Calculated properties

Compound, Space group, System, experiment, Theory, Remark, Result
B2 CoAl, No. 221, ε_biax = -1% in the (001) plane, -, EAM (force field), -, volume 13.1 Å³ per atom
Au₃Zn, No. 221, -, -, DFT (PBE), -, lowest optical phonon at the zone centre (negative if imaginary) 60.52 cm⁻¹
L12 Pd3Pt, Pm-3m, -, -, DFT (r2SCAN), -, volume 15.0 Å³ per atom
YAg₃Si₂, No. 191, -, -, MACE-MPA-0 (machine-learned potential), -, elastic constant C44 33.40 GPa
W2Se3Te, -, sheet, -, LDA+SOC, doubtful, ionization energy 5.22 eV
AlPO₄, No. 4, ε_biax = +3% in the (010) plane, -, DFT-LDA, -, theoretical smallest direct gap 5.910 eV
Pd₃Ag₃Sn₂, No. 25, ε_biax = -2.4% in the (100) plane, -, DFT (PBEsol), -, theoretical band gap 0.00 eV
Zr₂Mo₂C₃Si, No. 186, +1.5% [11̄00] uniaxial strain, -, r2SCAN+rVV10, -, density of states within about 0.4 eV of the Fermi level 0.360 states/eV per atom
CsCl-type RhAl, -, -, -, DFT (PBEsol), -, volume 13.1 Å³ per atom
MgAlGaO4, Imma, -, -, DFT-LDA, -, volume 9.8 Å³ per atom
Ga₄P₃Sb, No. 38, -, -, LAK, -, theoretical band gap 0.51 eV
Mn₂Te₃, No. 167, ε_biax = -0.8% in the (0001) plane, -, DFT (PBEsol), -, magnetic moment 0.00 μB per atom
Mn₂FeSb, No. 216, -, -, MACE-MPA-0 (machine-learned potential), -, bulk modulus 121 GPa
LiCuCl₂, No. 166, -, -, DFT (r2SCAN), -, lattice constant a 3.628 Å; lattice constant c 17.50 Å; density 3.530 g/cm³; mean distance to the nearest neighbour 2.548 Å; shortest distance from Cl to its first shell of neighbours 2.543 Å; longest distance from Cl to its first shell of neighbours 2.562 Å
chalcopyrite MgGeAs₂, -, -, -, DFT (PBEsol), -, volume 24.7 Å³ per atom
Co4GeSi, P-6m2, at 6 GPa, -, DFT (PBEsol), -, volume 10.5 Å³ per atom
half-Heusler ScNiSb, -, -, -, DFT (r2SCAN), -, volume 18.8 Å³ per atom
NbSnS₄, No. 164, -, -, r2SCAN+rVV10, without LO-TO splitting, highest zone-center phonon 383 cm⁻¹
HfZrCrN₃, No. 156, -0.75% [11̄00] uniaxial strain, -, DFT (PBEsol), -, volume 10.4 Å³ per atom
ZrWAl₆, No. 12, ε_biax = +2% in the (001) plane, -, DFT (PBEsol), -, longest distance from W to its first shell of neighbours 2.941 Å; strain normal to the (001) plane -1.292 %
PbSiCSe, No. 160, pressure: 2 GPa, -, DFT (r2SCAN), -, lattice constant a 3.621 Å; lattice constant c 23.97 Å; density 5.973 g/cm³; mean distance to the nearest neighbour 2.056 Å; mean distance from the Se site to its 3 nearest neighbours 2.442 Å
HfMoC₂, No. 123, -, -, DFT (PBEsol), -, elastic Debye temperature 621.7 K
WMoN₂, No. 44, -, -, DFT (PBE), -, volume 10.3 Å³ per atom
ScCu₂InO₄, No. 164, "(0001) in-plane biaxial strain of +2%, no out-of-plane cell relaxation", -, DFT (PBE), -, theoretical band gap 0.37 eV
CaLa2SnO6, R-3, -, -, RPBE, -, theoretical smallest direct gap 4.308 eV
Sc₅AlN₆, No. 10, -3% [001] uniaxial strain, -, DFT (PBEsol), -, "energy relative to the unstrained cell 12.63 meV/atom; uniaxial stress, positive in tension -12.32 GPa"
SnGe₂Si₂, No. 160, pressure: 4 GPa, -, DFT (PBEsol), -, volume 22.9 Å³ per atom
CsKPdBr₄, No. 47, -, -, PET-MAD-S 1.6 (machine-learned potential), -, formation energy -1.48 eV per atom
Ge₃SiO₈, No. 10, -, -, DFT (PBE), -, volume 9.4 Å³ per atom
WPI, -, sheet, -, DFT (PBE), -, lowest optical phonon at the zone centre (negative if imaginary) 81.83 cm⁻¹
Ga3AlN4, Pm, -1% biaxial strain in the (001) plane, "Ga3AlN4 (alloy, P63mc): band gap 3.95 eV (film, 106 nm, 300 K, spectroscopic ellipsometry)", HSE06@PBE, -, theoretical band gap 3.83 eV
w-BN, No. 186, "(101̄0) in-plane biaxial strain of +1.6%, no out-of-plane cell relaxation", "unstrained BN (phase not stated): static permittivity 4 (ceramic, 298 to 373 K, at 10 MHz)", DFT (PBEsol), -, static dielectric constant 7.0